DFT results

MnF3 in Pm-3m, No. 221; GGA-PBEsol; V/N: 13.9 A^3/atom; vs measured: MnF3 (C2/c): volume 12.55 Å³/atom (diffraction)